Formula  Space group  System  Theory  Remark  Computed bandgap energy [eV]  experiment
Rb₃Au₃Sb₂  R3̄m  -  HSE06@PBE  -  1.7  -
Co₃Pd₃In₂Sn₂  Pmm2  -  revPBE  -  0.0  -
α-MoTe₂  -  (0001) in-plane biaxial strain of +3%  GLLB-SC  -  0.8  unstrained MoTe2 (2H, P63/mmc): band gap = 1.0 eV
wurtzite ZnS  P63mc  -1.6% biaxial strain in the (0001) plane  WC  -  2.3  unstrained ZnS (2H, P63mc): band gap = 3.91 eV (2 K, gap at Gamma)
YAgO₂  P6̄m2  relaxed from P6̄m2  LAK  -  0.0  -
HfZrGe2O8  I-4  +2% biaxial strain in the (100) plane, other dimensions held  PBE  -  3.6  -
Hf₃SSe₄Te  P3m1  -  LDA  -  0.0  -
rock-salt CdS  Fm-3m  started as Pmmn  PBE  -  0.2  CdS (wurtzite, zincblende): band gap = 2.42 eV (300 K, direct)
Ru₂RhAl₃  P3̄m1  -  WC  -  0.0  -
TiO2  -  sheet  PBEsol  -  2.7  -
MnTe  R3̄m  -  PBE0  doubtful: the step to a band edge, which was taken from another method's bands, may not hold here  1.8  MnTe (NiAs type, P63/mmc): band gap = 1.3 eV
alpha-GeTe  R3m  -1% biaxial strain in the (0001) plane  HSE03  -  0.4  unstrained GeTe (R3m): optical gap = 0.8 eV (crystalline, approximate absorption edge, probably Burstein-shifted above the true gap)